DFT results

Compound	Symmetry	System	Method	Remark	Result	measured
Ni3In2Sb2	C2/m	+3% biaxial strain in the (001) plane	DFT-PBEsol	-	calculated band gap 0.00 eV	-
orthorhombic ZrTaSiGe	Pmmm, #47	at p = 8 GPa	DFT-PBE	-	volume 16.7 Å³/atom	-
rock-salt CrN	Fm-3m	-	DFT-PBE	not the ground state	density of states within about 0.2 eV of the Fermi level 1.143 states/eV per atom; mean Fermi velocity 2.146 10⁵ m/s; spin polarisation near the Fermi level 72.23 %; shear modulus (Hill average) 104.1 GPa; Young's modulus (Hill average) 266.3 GPa; elastic constant C11 371.9 GPa	Young's modulus 400 GPa (B1-NaCl); CrN (Fm-3m): C11 540 GPa (film, X-ray diffraction strain analysis of a polycrystalline coating)
Y6TaNbO14	C2/m	+1.5% biaxial strain in the (010) plane	DFT-r2SCAN	doubtful	electron effective mass 2.65 m_e	-